tetragonal cadmium zinc sulfide (CdZnS2) (space group P-4m2, tetragonal)
functional: DD-RSH-CAM with spin-orbit coupling
theoretical band gap: 3.11 eV

rhombohedral barium zirconium oxide (Ba4ZrO6) (space group R-3c, rhombohedral)
functional: r2SCAN0
theoretical band gap: 5.52 eV

orthorhombic indium aluminum oxide (InAlO2) (space group Pna21, orthorhombic)
functional: r2SCAN+rVV10
theoretical band gap: 1.74 eV

monoclinic thallium zirconium fluoride (TlZrF5) (space group P21/c, monoclinic)
functional: HSE
theoretical band gap: 5.87 eV

rhombohedral thallium lutetium telluride (TlLuTe2) (space group R-3m, rhombohedral)
functional: r2SCAN+rVV10
theoretical band gap: 0.73 eV

orthorhombic lead scandium selenide (PbSc2Se4) (space group Pnma, orthorhombic)
functional: G0W0 with spin-orbit coupling
theoretical band gap: 2.13 eV

monoclinic Mg3TeSe2 (space group Cc, monoclinic)
functional: DD-RSH-CAM with spin-orbit coupling
theoretical band gap: 3.89 eV

orthorhombic CuS (space group Cmcm, orthorhombic)
functional: r²SCAN
theoretical band gap: 0.00 eV

tetragonal KNaNbOF5 (space group P4/nmm, tetragonal)
functional: r²SCAN
theoretical band gap: 5.10 eV

RuTaO4 (space group Cmmm)
functional: r²SCAN
theoretical band gap: 0.00 eV

orthorhombic CrVO4
functional: HSE
theoretical band gap: 3.87 eV
experiment: band gap = 2.62 eV (orthorhombic CrVO4-type (phase III), powder, 300 K, optical absorption)

Mg3CdO4 (space group Pmn21)
functional: HSE
theoretical band gap: 3.75 eV